{"formula": "AgTaCl6", "sg": "R-3", "case": "P = 1 GPa", "xc": "LDA (VWN)", "calculated Eg (direct) [eV]": 1.885}
{"formula": "Ba2LaSbO6", "sg": "Fm-3m", "xc": "HSE06 hybrid DFT", "calculated Eg (direct) [eV]": 5.909}
{"formula": "MgTi2Pd3", "sg": "P4/mmm", "xc": "DFT (PBEsol)", "remark": "without LO-TO splitting", "ω_max(Γ) [1/cm]": 273}
{"formula": "CsVOBr2Cl2", "sg": "C2", "xc": "mBEEF", "remark": "doubtful: the cell and its end members may not have kept one structure", "formation energy referenced to the C2 phases of CsVOCl4 and CsVOBr4 [meV per atom]": -0.363}
{"formula": "B3PAsSb", "sg": "P3m1", "xc": "DFT (PBEsol)", "softest optical mode frequency at q = 0 (negative if unstable) [1/cm]": 102.5, "mean clamped-ion dielectric constant": 10.28, "mean long-wavelength refractive index": 3.206}
{"formula": "In3Ga3AlP7", "sg": "R3m", "xc": "DFT (PBEsol)", "softest optical mode frequency at q = 0 (negative if unstable) [1/cm]": 35.09}
{"formula": "HfZr4", "sg": "Immm", "xc": "r2SCAN+SOC", "atomic volume [Å^3/atom]": 22.9}
{"formula": "A15 Nb3Sn", "sg": "Pm-3n", "experiment": "density = 8.95 g/cm³ (Cr3Si type), a = 5.289 Å (A15, stoichiometric composition)", "xc": "DFT (PBEsol)", "density [g/cm^3]": 9.094, "average nearest-neighbor distance [Å]": 2.705, "a-axis lattice constant [Å]": 5.255, "avg. NN distance at the Sn site (12 neighbors) [Å]": 2.938}
{"formula": "CuRh2Al", "sg": "Fm-3m", "xc": "r2SCAN meta-GGA", "DOS near EF (about ±0.2 eV) [states/eV per atom]": 0.903, "avg. Fermi velocity vF [10⁵ m/s]": 3.824}
{"formula": "Lu3SnC", "sg": "Pm-3m", "xc": "LAK", "DOS near EF (about ±0.2 eV) [states/eV per atom]": 0.383}
{"formula": "TaZr2", "sg": "Cmmm", "case": "at the lattice parameters of TaNb2", "xc": "v2-sregTM", "calculated energy gap [eV]": 0.00}
{"formula": "HfSn2", "sg": "Cmcm", "case": "-2.25% biaxial strain parallel to (001), zero out-of-plane strain", "xc": "DFT (PBEsol)", "calculated energy gap [eV]": 0.00}
{"formula": "NbS", "sg": "P-6m2", "case": "+2% (10-10) biaxial strain", "xc": "DFT (PBEsol)", "DOS near EF (about ±0.2 eV) [states/eV per atom]": 0.627, "avg. Fermi velocity vF [10⁵ m/s]": 5.735, "elastic strain energy [meV per atom]": 12.97, "mean in-plane stress σ∥ (positive = tensile) [GPa]": 7.066}
{"formula": "Si4As7N", "sg": "R3", "xc": "r2SCAN+rVV10", "calculated energy gap [eV]": 0.00}
{"formula": "YSbO3", "sg": "R3m", "xc": "PBE0", "calculated energy gap [eV]": 5.47}
{"formula": "Mg5S4Te", "sg": "I-4m2", "case": "-2% (001) biaxial strain", "xc": "r2SCAN meta-GGA", "softest optical mode frequency at q = 0 (negative if unstable) [1/cm]": 50.69, "mean clamped-ion dielectric constant": 4.086, "mean long-wavelength refractive index": 2.021, "Δn (ne − no)": 0.000}
{"formula": "CoPt2NiSi2", "sg": "R3m", "case": "+0.75% (0001) biaxial strain", "xc": "DFT (PBEsol)", "atomic volume [Å^3/atom]": 13.5}
{"formula": "Pd5PtAg2", "sg": "Immm", "xc": "EAM (force field)", "arithmetic mean of the Voigt and Reuss shear moduli [GPa]": 48.73, "E_VRH [GPa]": 133.9, "maximum zone-centre phonon frequency ω_max of the modelled cell [1/cm]": 223.8, "formation energy referenced to the Cmmm phases of Pd3Ag and Pt3Ag [meV per atom]": 19.56, "Poisson's ratio (Hill)": 0.374, "longitudinal wave speed cL in a polycrystal [km/s]": 4.316}
{"formula": "Ta2Te3Se", "sg": "P-3m1", "xc": "HSE06+D3(BJ)", "DOS near EF (about ±0.4 eV) [states/eV per atom]": 0.437, "formation energy referenced to the P-3m1 phases of TaSe2 and TaTe2 [meV per atom]": 9.852}
{"formula": "MgGa2Se4", "sg": "I-42m", "xc": "PET-OMat-S (machine-learned potential)", "atomic volume [Å^3/atom]": 26.1}
{"formula": "Zr2Si2SeS", "sg": "P4mm", "xc": "r2SCAN meta-GGA", "density [g/cm^3]": 5.340, "average nearest-neighbor distance [Å]": 2.641, "mean bond length at the S site for 5-fold coordination [Å]": 2.809, "mean bond length at the Se site for 5-fold coordination [Å]": 2.830}
{"formula": "SrCO3", "sg": "Imm2", "experiment": "SrCO3 (Pnma): bulk modulus = 62 GPa (powder, high-pressure X-ray diffraction)", "xc": "DFT (PBEsol)", "bulk modulus K [GPa]": 63}
{"formula": "Lu2Sn2O7", "sg": "C2/m", "xc": "HISS", "polycrystalline transverse sound velocity [km/s]": 2.512, "elastic-constant Debye temperature TD [K]": 338.6}
{"formula": "CdTe", "experiment": "volume = 34.01 Å³/atom (diffraction)", "xc": "optB88-vdW", "atomic volume [Å^3/atom]": 35.4}